[r2SCAN] ZnTe (zinc telluride) (F-43m): lattice constant a = 6.112 Å [experimental value: a = 6.101 Å (powder, X-ray diffraction)]
[PBEsol] MnP-type platinum monosilicide: lattice constant a = 5.580 Å, lattice constant b = 3.603 Å, lattice constant c = 5.925 Å, density = 12.44 g/cm³, mean distance to the nearest neighbour = 2.423 Å, shortest distance between two atoms = 2.423 Å [experimental value: a = 5.595, b = 3.603, c = 5.932 Å (diffraction, on the paper's own axes), density = 12.394 g/cm³ (MnP type, X-ray density)]
[r2SCAN] InAl3N4 (P-43m), Sn incorporated on the In sublattice (SnIn), substitution level 1/4: lattice constant a = 4.531 Å, mean distance from the doped site to its 4 nearest neighbours = 2.070 Å, change in volume per atom = 0.576 %
[PBEsol] AuPt (R-3m): lattice constant a = 2.820 Å, lattice constant c = 14.02 Å, density = 20.23 g/cm³, mean distance to the nearest neighbour = 2.820 Å, shortest distance between two atoms = 2.820 Å
[PBE+D3(BJ)] PtTiSe4 (P-3m1), As incorporated on the Se sublattice (AsSe) (next to 3 Ti), 25% As substitution: lattice constant a = 3.605 Å, lattice constant c = 10.62 Å, mean distance from the doped site to its 3 nearest neighbours = 2.601 Å, change in volume per atom = -3.457 %
[r²SCAN+rVV10] MoWTe4 (Cm): lattice constant a = 14.40 Å, lattice constant b = 3.546 Å, lattice constant c = 6.141 Å
[r²SCAN+rVV10] MoWNb2Se8 (Pmm2): lattice constant a = 3.384 Å, lattice constant b = 12.99 Å, lattice constant c = 5.867 Å
[PBEsol] Ni5AuZn6 (Pmmm), Al substituting for Ni (next to 4 Ni and 8 Zn), 1 in 10: lattice constant a = 3.503 Å, lattice constant b = 5.325 Å, lattice constant c = 7.945 Å, mean distance from the doped site to its 12 nearest neighbours = 2.599 Å, change in volume per atom = 1.954 %
[PBE+D3(BJ)] rhombohedral antimony(III) iodide: lattice constant a = 7.387 Å, lattice constant c = 20.47 Å, density = 5.175 g/cm³, mean distance to the nearest neighbour = 3.017 Å, mean distance from Sb to its 6 nearest neighbours = 3.033 Å [experimental value: a = 7.48 Å (BiI3 type), density = 4.92 g/cm³ (290 K)]
[PBE+D3(BJ)] Al4TeSe2S (P3m1), Sn incorporated on the Al sublattice (SnAl) (site 4 of 4), ε_biaxial = +0.75%, strain plane (0001) in the ordered-cell basis, Sn doping level 6.25%: lattice constant a = 3.799 Å, lattice constant c = 16.25 Å, mean distance from the doped site to its 4 nearest neighbours = 2.677 Å, change in volume per atom = 0.032 %
[PBEsol] AlCuCo (F-43m): lattice constant a = 5.464 Å
[PBE] NiCoAs2 (P-3m1): lattice constant a = 3.616 Å, lattice constant c = 5.021 Å, density = 7.809 g/cm³, mean distance to the nearest neighbour = 2.424 Å, shortest distance between two atoms = 2.411 Å
[PBEsol] TiHfC2 (P4/mmm), B incorporated on the C sublattice (BC) (next to 2 Hf and 4 Ti), substitution level 1/16: lattice constant a = 3.169 Å, lattice constant c = 4.472 Å, mean distance from the doped site to its 6 nearest neighbours = 2.283 Å, change in volume per atom = 0.639 %
[PBEsol] In3Ni2 (P-3m1), Cd incorporated on the In sublattice (CdIn) (11-fold site), substitution level 1/18: lattice constant a = 4.354 Å, lattice constant c = 5.271 Å, mean distance from the doped site to its 11 nearest neighbours = 2.882 Å, change in volume per atom = -0.195 %
[LDA] fcc elemental ruthenium: lattice constant a = 3.738 Å, density = 12.85 g/cm³, mean distance to the nearest neighbour = 2.643 Å, shortest distance between two atoms = 2.643 Å [experimental value: Ru (hcp, P63/mmc): density = 12.2 g/cm³ (293 K)]
[PBE] ZnMgO2 (R3m): lattice constant a = 3.270 Å, lattice constant c = 15.91 Å